DFT results

SnBiSbTe4 (space group R3m)
functional: rev-vdW-DF2
second-order elastic constant C33: 41.05 GPa
second-order elastic constant C44: 29.36 GPa
Poisson's ratio from the Hill-averaged bulk and shear moduli: 0.237

YB2C2 (space group P4/mbm)
functional: DFT-PBEsol
second-order elastic constant C33: 227.6 GPa
second-order elastic constant C44: 94.69 GPa
Poisson's ratio from the Hill-averaged bulk and shear moduli: 0.212
polycrystalline longitudinal sound velocity: 8.998 km s⁻¹
polycrystalline shear wave velocity: 5.441 km s⁻¹
Debye temperature derived from elastic moduli: 832.2 K
measured: Debye temperature = 680 K (polycrystal, calorimetric, T^3 term of the heat capacity)